Computed values

Calculations on Ag₂SrTe₂ in No. 15 with HISS (remark: without LO-TO splitting) yield a maximum zone-center phonon frequency (no LO-TO splitting) of 169 cm-1. With MS2, we obtain for GaW₃C₂ in No. 194 a density of states within about 0.4 eV of the Fermi energy of 0.605 states/eV per atom. When unstrained Co2UGe2 (I4/mmm) is measured, the volume is 15.81 Å³/atom (diffraction). With SevenNet-l3i5 (machine-learned potential), we obtain for Co₂UGe₂ in No. 139 (+1.6% (001) biaxial strain) a volume per atom of 15.9 Å³/atom. With RPA@r²SCAN, we obtain for Ir2PtNi in Pmm2 a relative energy vs. the I4̄m2 polymorph of -11.41 meV/atom.